{"formula": "Li3CuS2", "sg": "Ibam", "xc": "HSE06 hybrid DFT", "computed least direct gap [eV]": 3.11, "density [g/cm³]": 2.56, "energy above competing phases [meV/atom]": -5}
{"formula": "ZnAuSr", "sg": "No. 187", "case": "wavelength: 633, thickness: 10", "xc": "PBEsol, from the optical spectrum", "plasma energy of the free electrons [eV]": 5.47}
{"formula": "MgIr2Al", "sg": "Fm-3m", "xc": "r2SCAN meta-GGA", "density [g/cm³]": 13.02, "cohesive energy [eV/atom]": 5.65, "states at Fermi level [per eV per atom]": 0.235}
{"formula": "Zr2LiPTe2", "sg": "No. 166", "xc": "anisotropic Eliashberg theory in PBEsol", "superconducting temperature by anisotropic Eliashberg theory [K]": 0.1}
{"formula": "ThTi2O6 (thorium titanate)", "sg": "No. 162", "xc": "r2SCAN+rVV10", "net magnetic moment [μB per atom]": 0.00}
{"formula": "Zn2P2Se6 (zinc phosphorus triselenide)", "sg": "No. 148", "xc": "DD-RSH-CAM with spin-orbit coupling", "computed excess of the least direct gap over the band gap by DD-RSH-CAM [eV]": 0.19}
{"formula": "Zr6RuPb2", "sg": "P-62m", "xc": "r2SCAN meta-GGA", "logarithmic mean energy of the phonons that couple in r2SCAN [meV]": 11.5, "London penetration depth without defects in r2SCAN [nm]": 77, "coherence length without defects in r2SCAN [nm]": 30, "spread of the superconducting gap over the Fermi surface in r2SCAN [%]": 43, "product of λ and the phonons' mean square energy in r2SCAN [meV²]": 179}
{"formula": "Li2TeO3 (lithium tellurite)", "sg": "No. 36", "xc": "r2SCAN meta-GGA", "electronic permittivity": 3.23}
{"formula": "GaNa2KO3", "sg": "No. 62", "xc": "HSE06 hybrid DFT", "computed least direct gap [eV]": 4.31}
{"formula": "Sn3Ca", "sg": "No. 221", "case": "compare: mixture", "xc": "RPBE", "volume in RPBE [Å³ per atom]": 28.25, "formation energy in RPBE [eV per atom]": -0.338, "lab value": "volume = 26.49 Å³/atom (diffraction), formation enthalpy = -180 kJ/mol (give or take 0.044, at 298 K)"}
{"formula": "ZnSrCl4", "sg": "No. 88", "xc": "rev-vdW-DF2", "net magnetic moment [μB per atom]": 0.00}
{"formula": "Na2O2 (sodium peroxide)", "sg": "No. 189", "xc": "r2SCAN, on the structure from HSE06, of the electrons alone, at long wavelengths", "refractive index in r2SCAN": 1.531, "birefringence in r2SCAN": 0.142}